Calculated properties

* PdSb<sub>3</sub>Zr<sub>2</sub> in P-4m2, no. 115, (001) biaxial strain, ε = +1.5%: PBEsol (remark: without LO-TO splitting) ω<sub>max</sub>(Γ) 193 cm-1
* α-oxygen in C2/m, no. 12, under 3 GPa pressure: rVV10 average volume per atom 13.5 Å^3/atom
* Ge<sub>2</sub>InKO<sub>6</sub> in C2/c, no. 15: r²SCAN+D3(BJ) relative permittivity ε<sub>r</sub> (electronic contribution, averaged over directions) 3.281, polarization-averaged long-wavelength refractive index 1.811
* MgPtAgIn in F-43m: PET-OMAD-S (machine-learned potential) lowest ω<sub>opt</sub>(Γ) (< 0 if imaginary) 80.58 cm-1
* YPd2Cd in P63/mmc, at 9 GPa: LDA+SOC density of states within about 0.2 eV of the Fermi energy 0.477 states/eV per atom
* Sc5AlN6 in Pmmm: PBEsol bulk elastic modulus 217 GPa
* HfMoTiN3 in P-3m1: PBEsol density of states within about 0.4 eV of the Fermi energy 0.484 states/eV per atom, Hill shear modulus 140.2 GPa, polycrystalline Young's modulus (Hill) 364.9 GPa, elastic stiffness c11 467.8 GPa, elastic stiffness c12 196.7 GPa, elastic stiffness c13 246.2 GPa
* AgKO<sub>2</sub>Tl<sub>2</sub> in Cm, no. 8, with the lattice vectors of KNaTl<sub>2</sub>O<sub>2</sub>: PBEsol calculated band gap E<sub>g</sub> 0.56 eV
* LaRbSe<sub>2</sub> in R-3m, no. 166: WC average volume per atom 33.3 Å^3/atom [measured: volume = 33.60 Å³/atom (153 K, diffraction)]
* FeW<sub>3</sub> in Cmmm, no. 65: HSE06 lowest ω<sub>opt</sub>(Γ) (< 0 if imaginary) 87.82 cm-1
* CrHfTi<sub>2</sub> in Immm, no. 71: LAK calculated band gap E<sub>g</sub> 0.00 eV
* beryllium telluride in P-3m1, no. 164: rVV10 (remark: without LO-TO splitting) ω<sub>max</sub>(Γ) 454 cm-1 [measured: BeTe (F-43m): highest zone-centre phonon = 461 cm⁻¹ (film, Raman scattering)]